IrNiSi2 [Pmn21], +1.5% biaxial strain in the (001) plane by PBEsol -> cell volume per atom 13.4 Å³/atom
tetragonal Cu₂CrSnS₄ [I4̄2m] by r2SCAN -> theoretical VBM–CBM gap 0.00 eV
orthorhombic Ga₃AlP₃As [Amm2] by PBEsol (remark: doubtful: it includes the strain energy of another functional's geometry) -> E_f -0.40 eV/atom
tetragonal MnNi₃N [P4/mmm] by PBEsol -> density 7.995 g cm⁻³, ⟨dNN⟩ 2.003 angstrom, lattice parameter along the a axis 3.692 angstrom, c-axis lattice parameter 3.734 angstrom, d_avg (Ni site to first-shell neighbours) 2.427 angstrom
antifluorite Li2Se [Fm-3m] by PBE+D3(BJ) -> B0 39 GPa
trigonal HfTaNbN₃ [P3m1] by PBEsol -> cell volume per atom 10.8 Å³/atom
tetragonal BaSrNb₂O₆ [P4/mmm], biaxial ε∥ = +3%, (100) plane by PBE -> cell volume per atom 14.3 Å³/atom
trigonal Zr₂GeO₆ [P3̄m1] by PW91+U -> hole eff. mass (directional harmonic avg.) 1.098 m_e
alpha-quartz SiO2 [P3221], +3% biaxial strain in the (0001) plane, other dimensions held by PBEsol+D3(BJ)-ATM -> strain energy 5.733 meV atom⁻¹, average of the two in-plane principal stresses (tension taken as positive) 2.275 GPa
Mn6GaGe [P4/mmm] by PBE -> density 8.030 g cm⁻³, ⟨dNN⟩ 2.517 angstrom, lattice parameter along the a axis 5.041 angstrom, c-axis lattice parameter 3.841 angstrom, mean distance d_avg of the 12 nearest atoms from the Ga site 2.589 angstrom
AlN by PBE (remark: without LO-TO splitting) -> highest optical phonon frequency at Γ 706 1/cm [expt.: AlN (F-43m): highest zone-centre phonon 646 cm⁻¹ (film, infrared spectroscopic ellipsometry)]
tetragonal SiS₂ by r2SCAN -> lowest zone-center optical phonon frequency (negative if imaginary) 124.2 1/cm
rhombohedral CoNi₄Si₁₀ [R3̄m], -0.75% uniaxial strain parallel to [0001] by PBE -> cell volume per atom 13.2 Å³/atom
Li2SnO3 [C2/c] by r2SCAN -> theoretical VBM–CBM gap 3.13 eV
rhombohedral Ga₅PAs₄ [R3m], +1.5% biaxial strain in (0001), no Poisson relaxation by PET-OMat-S (machine-learned potential) -> strain energy 4.968 meV atom⁻¹, average of the two in-plane principal stresses (tension taken as positive) 2.198 GPa
rhombohedral AgAu₃Se₂ [R3̄m] by AM05 -> DOS within ~0.2 eV of EF 0.468 states/eV per atom